First-principles data

LDA gives RbK2TeH (P4/mmm) an average volume per atom of 29.0 Å³ per atom.
HISS gives Ni5Sc (Cmmm) (remark: doubtful) an average volume per atom of 12.7 Å³ per atom. Measurements on Ni5Sc (P6/mmm) find a volume of 12.34 Å³/atom (diffraction).
LDA gives ordered Mg0.4Cd0.4Hg0.2Se (Imm2) an average volume per atom of 27.0 Å³ per atom.
MACE-MPA-0 (machine-learned potential) predicts that Sn2Cu (Pnnm) (remark: doubtful: it relaxed to a cell whose proportions differ from the given one's by over 8%) has a ΔH_f of 0.07 eV per atom.
PBEsol gives CdS (R3m) a lowest ω_opt(Γ) (< 0 if imaginary) of 38.53 1/cm.
SCAN0 gives CuLiAuPSe4 (I-4) (+1.5% uniaxial strain along [001], other dimensions held) a calculated energy gap of 2.31 eV.
r2SCAN gives InPtRhZr (I-4m2) a DOS within ~0.2 eV of E_F of 0.302 states/eV per atom, a mean Fermi speed of 2.920 10⁵ m/s, an isotropically averaged Drude plasma energy of 2.109 eV, an intraband plasma energy for polarisation parallel to the c axis of 2.650 eV, a product of resistivity and electron mean free path, averaged over directions of 49.33 10⁻¹⁶ Ω m² and a ρλ figure of merit for c-axis transport of 35.24 10⁻¹⁶ Ω m².
PBEsol predicts that CdAgKSe2 (P2/c) has a ΔH_f of -0.61 eV per atom.
SevenNet-l3i5 (machine-learned potential) gives WMoIrCo (Pmmm) (remark: without LO-TO splitting) an ω_max(Γ) of 194 1/cm.
r2SCAN gives Co3ScB2 (P6/mmm) (+3% uniaxial strain along [11-20]) a lowest ω_opt(Γ) (< 0 if imaginary) of 152.1 1/cm.
PET-OMat-S (machine-learned potential) predicts that Sc8Si5C (I-4) has a ΔH_f of -0.61 eV per atom.
PBEsol gives Mo3Nb2Ta (Amm2) a DOS within ~0.2 eV of E_F of 0.623 states/eV per atom, a Hill shear modulus of 82.68 GPa, a VRH Young's modulus of 221.9 GPa, an isotropically averaged Drude plasma energy of 7.484 eV, a product of resistivity and electron mean free path, averaged over directions of 7.137 10⁻¹⁶ Ω m² and a Poisson's ratio (Hill) of 0.342.